1. rhombohedral ordered In0.75Al0.25P (No. 160), +1% equibiaxial strain in (0001): DFT-PBEsol frequency of the lowest Γ-point optical mode (negative values denote imaginary frequencies) 44.79 cm-1
2. Pt3GeSe4, ultrathin sheet: HSEsol computed band gap 0.92 eV
3. Sr3Co2O5Cl2 (I4/mmm), -0.75% uniaxial strain along [110]: PBE+D3(BJ) mean lateral strain ε_lat 0.233 %
4. hexagonal chromium disilicide, uniaxial strain ∥ [0001]: +2.4%: optB88-vdW electron effective mass m* 0.85 m_e [experiment: unstrained CrSi2 (C40, P6222): electron mass = 20.2 m_e (density-of-states)]
5. hexagonal nickel monoaluminide (No. 187): DFT-PBEsol volume 12.2 Å^3/atom [experiment: NiAl (Pm-3m): volume = 11.96 Å³/atom (diffraction)]
6. alpha-quartz silicon dioxide: DFT-r2SCAN volume 12.6 Å^3/atom [experiment: volume = 12.58 Å³/atom (diffraction)]
7. rhombohedral lithium osmate (No. 167), biaxially strained by +3% in the (0001) plane, cell otherwise fixed: DFT-r2SCAN electronic density of states near the Fermi level (within about 0.2 eV) 0.573 states/eV per atom, strain energy per atom 23.67 meV/atom, mean in-plane stress σ∥ (positive = tensile) 11.86 GPa
8. tetragonal Ni-Al compound Ni3Al2 (No. 123): DFT-PBEsol electronic density of states near the Fermi level (within about 0.2 eV) 0.653 states/eV per atom, spin polarisation near the Fermi level -9.62 %, highest spin moment of any atom 0.179 μB
9. hexagonal Co-Ag compound CoAg3 (No. 187): DFT (LDA) (remark: doubtful: it includes the strain energy of another functional's geometry) heat of formation 0.33 eV/atom
10. orthorhombic ordered Cd0.5Zn0.5F2 (No. 65), pressure: 12 GPa: GW (G0W0 from PBE) computed minimum vertical band gap 6.245 eV
11. cubic Na-Hg compound Na3Hg (No. 225), pressure: 6 GPa: DFT (LDA) volume 19.9 Å^3/atom
12. monoclinic tantalum vanadium oxide (TaVO5) (No. 6): HSEsol computed minimum vertical band gap 2.466 eV